Formula  Symmetry  expt.  Theory  Result
tetragonal Ag₃Cd  I4/mmm, #139  -  phonons alone in PBEsol, at 300 K, with spin-orbit coupling  phonon-limited resistivity at 300 K, with spin-orbit coupling 2.76 μΩ cm; mean free path of electrons at 300 K, with spin-orbit coupling 31.5 nm
tetragonal Li₂SrSiSe₄  I4̄2m, #121  -  a fit to the RPA's screening (on r2SCAN's bands)  inverse range of the screening 1.19 Å⁻¹
orthorhombic Mg₃MoN₄(110) slab  Pmn2₁, #31  -  r2SCAN meta-GGA  surface energy 1.3 J/m2
hexagonal K₂Au₇Cd₁₂  P6̄, #174  -  r2SCAN meta-GGA  shear modulus 9 GPa; Young's modulus 24 GPa
AlVO3  R-3  -  HSE06, on the structure from r2SCAN+U, of the electrons alone, at long wavelengths  birefringence 0.131; refractive index 2.067
trigonal tin(IV) oxide  P3̄m1, #164  SnO2 (P42/mnm): volume 11.92 Å³/atom (diffraction)  r2SCAN+rVV10  volume 13 Å³/atom
KNaLaTaO5  P4/nmm  -  HSE06 hybrid DFT  calculated least direct gap 5.21 eV
tetragonal ordered GaSb₀.₁₂₅As₀.₈₇₅  P4̄2m, #111  -  r2SCAN+rVV10  volume 23 Å³/atom
hexagonal NbMoGaC  P6₃mc, #186  -  r2SCAN meta-GGA  volume 14 Å³/atom
rhombohedral diantimony tritelluride(011̄8) slab  R3̄m, #166  Sb2Te3 (R-3m): work function 4.45 eV  DFT-LDA  work function 4.5 eV
tetragonal AgHg₂GaS₄  I4̄2m, #121  -  HSE06 hybrid DFT  calculated least direct gap 1.22 eV
rhombohedral Ni₃Hg₂S₂  R3̄m, #166  -  r2SCAN meta-GGA  density 9.17 g/cm³; energy above competing phases 18 meV/atom; cohesive energy 3.26 eV/atom; states at Fermi level 0.43 per eV per atom